With GGA-PBEsol, we obtain for the (0001) surface plane of CuAg$_{4}$S$_{2}$ (space group R$\bar{3}$m, No. 166) (14.2 Å thick layer) (remark: doubtful: the average over energy may be far from the value at the Fermi level itself, and can even change the other way) a DOS within ~0.2 eV of E$_{F}$ of 0.364 states/eV per atom. With HISS, we obtain for a (100) surface slab of CoScC$_{2}$ (ca. 12 Å thick, outermost cobalt exchanged for nickel) a workfunction of 3.5 eV. Calculations on Al$_{4}$Ni$_{2}$CoMn (space group P4/mmm, No. 123) with MACE-MPA-0 (machine-learned potential) yield a ΔE$_{mix}$ vs. P4/mmm MnNiAl$_{2}$ and P4/mmm CoNiAl$_{2}$ of 22.75 meV atom⁻¹. With LDA, we obtain for Ga substituting for Zn in ordered Mg$_{0.5}$Hg$_{0.25}$Zn$_{0.25}$Te (space group P$\bar{4}$m2, No. 115) (on 1 of 4 sublattice sites) (remark: doubtful) a net spin magnetic moment per cell of 0.406 μ_B and a maximum spin magnetic moment on a single atom of 0.087 μ_B. With MACE-MPA-0 (machine-learned potential), we obtain for Ni$_{3}$Te$_{2}$Se$_{4}$ (space group C2/m, No. 12) a formation energy per atom of -0.3 eV/atom. Calculations on Y$_{5}$LaSb$_{4}$As$_{2}$ (space group P1, No. 1) with WC yield a computed energy band gap of 0.0 eV. With r²SCAN, we obtain for Te substituting for P in Pd$_{4}$LaP$_{2}$ (space group P4$_{2}$/mnm, No. 136) (on 1 of 8 sublattice sites) an a of 7.837 Å, a c-axis lattice parameter of 3.919 Å, an average of the 6 shortest interatomic distances from the doping site of 2.710 Å and a relative variation of the volume per atom of 2.709 %. With GGA-PBEsol, we obtain for a (0001) surface slab of Co$_{3}$Nb (ca. 14 Å thick, outermost cobalt exchanged for rhodium) (remark: doubtful: the result may have an error that comes from the set-up or the analysis) a substituent–host nearest-neighbor distance in the film of 2.554 Å. With MACE-MPA-0 (machine-learned potential), we obtain for a neutral Ga monovacancy (site 6 of 7) in Ga$_{7}$N$_{2}$P$_{3}$As$_{2}$ (space group P1, No. 1) (relative to the pure elements, supercell of 28 atoms) a defect formation energy of 2.9 eV. Calculations on a neutral P monovacancy (site 1 of 2) in B$_{4}$P$_{3}$Sb (space group Amm2, No. 38) (relative to the pure elements, supercell of 64 atoms) with r²SCAN yield a defect formation energy of 2.2 eV. With LDA, we obtain for Co$_{4}$Hf$_{3}$Si$_{4}$ (space group Immm, No. 71) a DOS within ~0.4 eV of E$_{F}$ of 0.652 states/eV per atom. Calculations on the (010) surface of La4AuBr5 (space group C2/m) (4.1 Å film) with r²SCAN yield a CBM depth below vacuum of 2.7 eV. Calculations on a 2D sheet of Ga$_{2}$InTeSe$_{2}$ (space group Cm, No. 8) (2 monolayers) with PBE0@PBE yield a computed smallest direct gap of 2.396 eV. With HSE, we obtain for the (010) surface plane of Cr$_{4}$N (space group Fdd2, No. 43) (6.9 Å thick layer) (remark: doubtful: it includes the strain energy of another functional's geometry) a surface energy per unit area of 2.8 J m-2. With vdW-DF-cx, we obtain for a 2D sheet of Mo$_{2}$TaS$_{6}$ (space group Cm, No. 8) (1 monolayer) a workfunction of 5.8 eV. Calculations on the (010) surface plane of BaO$_{3}$ (space group Aea2, No. 41) (14.3 Å thick layer) with optB88-vdW yield a valence band maximum below the vacuum level of 4.7 eV. With r²SCAN+D3(BJ), we obtain for the (010) surface plane of CuLaO$_{3}$ (space group Pbcm, No. 57) (19.0 Å thick layer) a valence band maximum below the vacuum level of 4.9 eV. Calculations on the (11$\bar{2}$0) surface plane of Cu$_{3}$Ni$_{4}$Co (space group P3m1, No. 156) (3.7 Å thick layer) with r²SCAN yield a workfunction of 4.4 eV. Calculations on a neutral S antisite on the Se site (site 3 of 3) in ordered Mg$_{0.125}$Zn$_{0.875}$S$_{0.625}$Se$_{0.375}$ (space group P3m1, No. 156) (relative to the pure elements, supercell of 48 atoms) with GGA-PBEsol yield a defect formation energy of -0.4 eV. Calculations on the (001) surface of HfGaAl (space group P4/nmm) (14.0 Å film) with optB88-vdW yield a computed energy band gap of 0.0 eV. With TM, we obtain for Au substituting for Ga (4-fold site) in Sr2ZnGa3Al4 (space group P-4m2) (1 in 12) a DOS within ~0.4 eV of E$_{F}$ of 0.272 states/eV per atom. With GGA-PBEsol, we obtain for the (11$\bar{2}$0) surface plane of NiCo$_{5}$Rh (space group R3m, No. 160) (3.8 Å thick layer) a workfunction of 4.5 eV. With r²SCAN, we obtain for N substituting for P (site 5 of 6) in ordered Ta$_{0.25}$Nb$_{0.75}$As$_{0.25}$P$_{0.75}$ (space group Cm, No. 8) (on 1 of 12 sublattice sites) an a of 15.25 Å, a cell parameter along the b axis of 3.334 Å, a c-axis lattice parameter of 11.95 Å, an average of the 6 shortest interatomic distances from the doping site of 2.403 Å and a relative variation of the volume per atom of -1.872 %. Calculations on the (110) surface of MoPt2Cu (space group P4/mmm) (3.9 Å film) with GGA-PBEsol yield a workfunction of 5.2 eV. With GGA-PBEsol, we obtain for the (100) surface plane of SnAuPd$_{4}$ (space group C2/m, No. 12) (4.2 Å thick layer) a workfunction of 4.7 eV. Calculations on the (001) surface plane of TaHfSi (space group I4/mmm, No. 139) (14.5 Å thick layer) with r²SCAN yield a computed energy band gap of 0.0 eV. With HSE, we obtain for the (001) surface plane of SnMnCs$_{2}$Te$_{4}$ (space group Fddd, No. 70) (12.7 Å thick layer) a maximum spin magnetic moment on a single atom of 4.535 μ_B. With r²SCAN, we obtain for the (101) surface of WGe2 (space group I4/mmm) (9.2 Å film) a workfunction of 4.9 eV. With r²SCAN+SOC, we obtain for neutral interstitial B in InCuPd$_{2}$ (space group P4/mmm, No. 123) (relative to the pure elements, supercell of 32 atoms) a defect formation energy of 0.6 eV. With r²SCAN, we obtain for Sn$_{2}$Nb (space group I4/mcm, No. 140) a volume of 22 Å3/atom. Experiment gives Sn2Nb (Fddd) a volume of 22.12 Å³/atom (diffraction). With MACE-MPA-0 (machine-learned potential), we obtain for SnAlS$_{2}$ (space group R$\bar{3}$m, No. 166) a bulk modulus B of 58 GPa. With GGA-PBEsol, we obtain for Nb$_{3}$Fe$_{3}$SO$_{11}$ (space group P1, No. 1) (near pair) (remark: not the ground state) an a of 7.669 Å, a cell parameter along the b axis of 8.125 Å, a c-axis lattice parameter of 8.723 Å and a shortest S–S distance of 2.084 Å.